Crystal, Symmetry, System, Method, Remark, Computed Eg [eV], experiment
Al4Sb3P, P-43m, -, DFT-LDA, -, 0.76, -
tetragonal Sc2AlGaP4, P4/mmm, -, GGA-PBE, -, 0.00, -
Pt2GeSi, Pmn21, -, TPSS, -, 0.00, -
In3AlGaAs5, Cm, -1% uniaxial strain along [010], GGA-PBEsol, doubtful: the gap is so narrow that the bands may be crossed or inverted, 0.06, -
orthorhombic SrCdSn2, Amm2, -, GGA-PBE, -, 0.00, -
orthorhombic perovskite KNbO3, -, applied [001]–[010] shear of +1.5%, GW (G₀W₀@PBE), -, 3.50, -
rhombohedral Y2Sc3N5, R-3m, +1% equibiaxial strain in (0001), DFT-LDA, -, 0.00, -
rhombohedral B2O3, R-3c, -, HSE06@PBE, -, 6.69, B2O3 (amorphous): optical gap 7.2 eV
SnSi7, Amm2, at 1.5 GPa, GGA-PBE, doubtful: the gap is so narrow that the bands may be crossed or inverted, 0.12, -
Cd2Hg2SeTe3, R3m, -, GGA-PBEsol, -, 0.00, -
4H-ZnS, P63mc, +1.2% biaxial strain in the (0001) plane, HSE06@PBE, -, 3.08, "unstrained ZnS (4H, P63mc): band gap 3.85 eV"
trigonal CrFeCN, P3m1, "-2.4% biaxial strain parallel to (0001), zero out-of-plane strain", DFT-LDA, -, 0.00, -
tetragonal HfNbO4, P-4m2, -, RPBE, -, 0.00, -
cubic GdRu2, Fd-3m, +1.2% equibiaxial strain in (001), WC, -, 0.00, -
hexagonal Ga2PBr, P-6m2, -, DFT-LDA, -, 0.70, -
B1 NaH, -, -1% equibiaxial strain in (001), PBE+D3(BJ), -, 3.94, -
orthorhombic Na2GeO3, Cmc2_1, +2.25% equibiaxial strain in (001), GW (G₀W₀@PBEsol), -, 5.51, -
cubic Cd3ZnS4, P-43m, using the Cd3ZnSe4 cell parameters, GGA-PBEsol, -, 0.84, -
monoclinic SiMo4Ge7, Pm, +4.5% equibiaxial strain in (001), GGA-PBEsol, -, 0.00, -
tetragonal Ba2ScNbO6, P4/mmm, uniaxial strain ∥ [110]: +3%, HSE, -, 1.65, -
cubic perovskite PbTiO3, -, Pmmm initial structure, HSE, -, 2.72, -
β-GaSe, P6_3/mmc, -, PBE+D3(BJ), -, 0.85, band gap 2.0 eV
ZnO, -, -, GW (G₀W₀@PBE), -, 2.02, band gap 3.4 eV (0 K)
Ag2Te, F-43m, at 2 GPa, GGA-PBE, -, 0.00, Ag2Te (P21/c) at ambient pressure: band gap 0.01 eV (absorption derived from THz-to-UV reflectivity)
rhombohedral Pb2SSe, R-3m, -, DFT-LDA, -, 0.16, "PbS0.5Se0.5 (alloy, Fm-3m): band gap 0.33 eV (300 K)"
BaLa2TiO6, R32, -, DFT-LDA, -, 2.13, -
rhombohedral Li3Hf2Ir3B, R3m, -, WC, -, 0.00, -
HfO2, P42/nmc, -0.8% biaxial strain in the (001) plane, GW (G₀W₀@PBE), -, 6.35, "unstrained HfO2 (monoclinic, P21/c): band gap 5.8 eV"
ZrSiO4, Cmmm, -, HSE, -, 2.82, ZrSiO4 (I41/amd): band gap 7.1 eV (estimate from synchrotron-excited luminescence spectra)
fcc Ga, -, -, r2SCAN+D3(BJ), -, 0.00, "Ga (Cmce): band gap 0 eV (a metal, no gap)"
tetragonal ZrCoAs, P-42m, -, GGA-PBE, -, 0.00, -
monoclinic Y3Sc4InN8, Pm, pressure: 3 GPa, LAK, -, 1.08, -